Computed values

1. Ag2InGaSe4 (I-4): PBEsol lattice constant a 5.984 Å, lattice constant c 11.51 Å
2. Ba3GeO5 (I4/mcm): PBE lattice constant a 7.410 Å, lattice constant c 11.75 Å, density 5.814 g/cm³, mean distance to the nearest neighbour 2.209 Å, mean distance from Ge to its 4 nearest neighbours 1.784 Å; vs expt.: Ba3GeO5 (tetragonal): density 5.79 g/cm³
3. monoclinic NaOH (P21/m): r2SCAN lattice constant a 3.379 Å, lattice constant b 3.364 Å, lattice constant c 5.672 Å, density 2.148 g/cm³, mean distance to the nearest neighbour 1.403 Å, β of the conventional cell 106.4 °; vs expt.: NaOH (Cmcm): density 2.03 g/cm³
4. Bi2AlFeO6 (R3): PBEsol (remark: not the ground state) lattice constant a 5.474 Å, lattice constant c 13.56 Å
5. Ti3Mo3Al2C4 (P3m1), Mn substituting for Mo (site 1 of 3), 16.7% Mn: PBE lattice constant a 3.051 Å, lattice constant c 18.46 Å, mean distance from the doped site to its 3 nearest neighbours 1.939 Å, change in volume per atom -1.111 %
6. NbWMo2S8 (P1), Bi substituting for S (site 6 of 8), 1 in 16: PBE+D3(BJ) lattice constant a 3.185 Å, lattice constant b 5.490 Å, lattice constant c 12.89 Å, mean distance from the doped site to its 3 nearest neighbours 2.938 Å, change in volume per atom 3.707 %
7. Ga3AlSb4 (R3m): PBEsol lattice constant a 4.334 Å, lattice constant c 42.42 Å
8. scheelite-type AgTcO4 (I41/a): PBE lattice constant a 5.495 Å, lattice constant c 11.62 Å, density 5.107 g/cm³, mean distance to the nearest neighbour 1.866 Å, mean distance from Tc to its 4 nearest neighbours 1.735 Å; vs expt.: a = 5.319, c = 11.875 Å (scheelite, X-ray diffraction)
9. In3AlGaAs5 (Cm): PBEsol lattice constant a 21.71 Å, lattice constant b 4.181 Å, lattice constant c 5.919 Å, density 5.240 g/cm³, mean distance to the nearest neighbour 2.509 Å, β of the conventional cell 105.8 °
10. Sc2YGaN4 (Pmmm): PBEsol lattice constant a 3.177 Å, lattice constant b 4.638 Å, lattice constant c 6.298 Å, density 5.451 g/cm³, mean distance to the nearest neighbour 2.202 Å, mean distance from Ga to its 6 nearest neighbours 2.204 Å
11. BeCoNiGe (F-43m): PBEsol lattice constant a 5.490 Å, density 7.998 g/cm³, mean distance to the nearest neighbour 2.377 Å, shortest distance between two atoms 2.377 Å
12. CuTiO2 (R-3m): PBEsol lattice constant a 2.909 Å, lattice constant c 17.88 Å, density 5.453 g/cm³, mean distance to the nearest neighbour 1.899 Å, shortest distance between two atoms 1.859 Å
13. Ge3SSeTe (P3m1): PBEsol lattice constant a 3.952 Å, lattice constant c 9.997 Å
14. B2 MgTl (Pm-3m), Sn substituting for Tl, 25% Sn: PBEsol lattice constant a 3.617 Å, mean distance from the doped site to its 8 nearest neighbours 3.133 Å, change in volume per atom 0.076 %
15. NaYC2O6 (C2): PBE lattice constant a 6.995 Å, lattice constant b 5.100 Å, lattice constant c 7.516 Å
16. HfTiGa2As2 (C2): PBEsol lattice constant a 5.103 Å, lattice constant b 8.652 Å, lattice constant c 5.144 Å, density 8.670 g/cm³, mean distance to the nearest neighbour 2.667 Å, β of the conventional cell 119.6 °
17. TlAg2I3 (Cmcm), Se substituting for I (2-fold site), 1 in 12: PBEsol lattice constant a 10.34 Å, lattice constant b 14.13 Å, lattice constant c 5.629 Å, mean distance from the doped site to its 2 nearest neighbours 2.527 Å, change in volume per atom -1.563 %
18. ScIn2AlN4 (Cm): r2SCAN lattice constant a 12.44 Å, lattice constant b 3.426 Å, lattice constant c 5.915 Å, density 5.352 g/cm³, mean distance to the nearest neighbour 2.004 Å, β of the conventional cell 118.4 °
19. NbP (I41md): r2SCAN lattice constant a 3.338 Å, lattice constant c 11.44 Å; vs expt.: a = 3.334, c = 11.378 Å (β, NbAs type)
20. Cu3In2AlO6 (C2/m): PBEsol lattice constant a 11.55 Å, lattice constant b 3.137 Å, lattice constant c 9.386 Å
21. thortveitite-type Mg2As2O7: PBE lattice constant a 6.614 Å, lattice constant b 8.675 Å, lattice constant c 4.842 Å, β of the conventional cell 103.3 °; vs expt.: a = 6.567, b = 8.524, c = 4.739 Å (X-ray diffraction, on the paper's own axes)
22. AuYS2 (P3m1): PBE lattice constant a 4.464 Å, lattice constant c 5.720 Å, density 5.888 g/cm³, mean distance to the nearest neighbour 2.581 Å, shortest distance between two atoms 2.545 Å
23. PbSn3O4 (P4mm): PBE+D3(BJ) lattice constant a 3.879 Å, lattice constant c 9.672 Å
24. Y2TaNbO8 (C2), Ba atom occupying an Y lattice site (site 2 of 2), 1 in 4: PBE lattice constant a 7.442 Å, lattice constant b 11.26 Å, lattice constant c 5.297 Å, mean distance from the doped site to its 8 nearest neighbours 2.656 Å, change in volume per atom 7.429 %